First-principles data

## Sc2TiN3 (space group No. 63)
GGA-PBEsol results
bulk modulus: 240 GPa

## RbBrI6 (space group No. 166)
GGA-PBEsol results
hole mass (harmonic mean over directions): 1.440 m_e
shear modulus (Hill average): 4.22 GPa
Young's modulus (Hill average): 10.99 GPa
elastic constant C11: 12.35 GPa
elastic constant C12: 4.76 GPa

## 4Hb-TaS2
rMGGAC results
density of states within about 0.4 eV of the Fermi level: 0.504 states/eV per atom

## 4H-NbSe2
DFT-LDA results
remark: doubtful: it includes the strain energy of another functional's geometry
formation energy: -0.91 eV per atom

## K2TaAlO6 (space group No. 225), -3% strain applied along the [001] axis
HSE results
calculated band gap: 0.00 eV

## PdSi (space group No. 194), external pressure of 3 GPa
GGA-PBEsol results
volume: 15.1 Å³ per atom
observed: PdSi (Pnma) at ambient pressure: volume 14.51 Å³/atom (diffraction)

## Fe2NiZnC (space group No. 123), fixed Fe2NiZnN cell
r²SCAN results
density of states within about 0.2 eV of the Fermi level: 0.521 states/eV per atom
spin polarisation near the Fermi level: -42.93 %
largest spin moment on one atom: 2.340 μB

## Ag2BiSbS2Cl4 (space group No. 38)
PBEsol+D3(BJ) results
formation energy: -0.67 eV per atom

## Co5AlCu (space group No. 107), fixed Co5NiCu cell
GGA-PBEsol results
mean distance to the nearest neighbour: 2.425 Å
mean distance from the Al site to its 12 nearest neighbours: 2.472 Å

## BaCO3 (space group No. 59)
r²SCAN results
remark: doubtful
mean electron effective mass: 1.69 electron masses

## NiPt (space group No. 10), +2% strain applied along the [001] axis
GGA-PBEsol results
volume: 13.0 Å³ per atom

## AgAu5Sn4Sb4 (space group No. 2)
r²SCAN results
longest distance from Sb to its first shell of neighbours: 3.169 Å